Computed values

| Formula | Symmetry | Case | measured | Functional | Remark | Computed band-gap energy [eV] |
|---|---|---|---|---|---|---|
| spinel ZnRh2O4 | - | - | band gap = 2.2 eV (spinel, approximate) | HSE | - | 2.9 |
| AlNbO4 | Pnc2 | - | - | Hartree-Fock | - | 13.6 |
| ordered Mg0.25Hg0.25Zn0.5Te0.75Se0.25 | Cm | - | - | HSE | - | 1.7 |
| La3NOS2 | C2/m | +1.5% [100]/[010] shear strain | - | r²SCAN | - | 2.3 |
| NbMoCuAl5 | Pmm2 | - | - | vdW-DF | - | 0.0 |
| ordered Sn0.125Si0.875 | Pmm2 | using the GeSi7 cell parameters | - | M11 | - | 4.6 |
| CoFe | R-3m | - | CoFe (phase not stated): band gap = 0 eV (metallic, no gap) | r²SCAN | - | 0.0 |
| SrCO3 | R3m | uniaxial [1-100] strain of +1% | - | BEEF-vdW | - | 4.6 |
| ordered Ga0.25Al0.75P0.5Sb0.5 | R3m | +2.4% [11-20]/[1-100] shear strain | - | HSE | - | 0.4 |
| 2H-YCuO2 | P63/mmc | uniaxial [0001] strain of -1.6% | unstrained YCuO2 (phase not stated): optical gap = 3.5 eV | HSE | - | 3.9 |
| TeCl3 | Cm | at 4 GPa | - | mTASK | - | 3.7 |
| MgHg2Se3 | P63mc | - | - | GW (G₀W₀@r2SCAN) | - | 0.5 |
| Sr4SnTe5 | I4/mmm | uniaxial [001] strain of -0.75% | - | evGW0@PBEsol | - | 1.3 |
| ordered Ga0.6Al0.4P | Imm2 | using the Ga3Al2As5 cell parameters | - | DFT-LDA | - | 1.2 |
| Ga2Se2Te | I41md | - | - | B3PW91 | - | 3.0 |
| RhAl | P4mm | - | - | HSE | - | 0.0 |
| Re3Ru5 | P-6m2 | - | - | rev-vdW-DF2 | - | 0.0 |
| Na3MoO3F3 | R3 | biaxially strained by -3% in the (0001) plane | - | HSE | - | 5.6 |
| Pb2CdS2Se | P-3m1 | external pressure of 1 GPa | - | HSE | - | 1.1 |
| antifluorite Li2O | - | uniaxial [110] strain of +1.6% | unstrained Li2O (Fm-3m): optical gap = 6.6 eV (optical absorption) | PBE0 | - | 7.3 |
| Cs2AlH5 | P4/mmm | - | - | HSE12 | - | 3.5 |
| Nb2WVC4 | P3m1 | - | - | r2SCAN+SOC | - | 0.0 |
| HfTi2S6 | R-3 | using the HfZr2S6 cell parameters | - | r2SCAN+D3(BJ) | doubtful: the cells may differ in a second way, such as a distortion that only some of them made, so their differences needn't come from the stated change | 0.8 |
| Mg2ScSn | P4/mmm | external pressure of 6 GPa | - | HSE | - | 0.0 |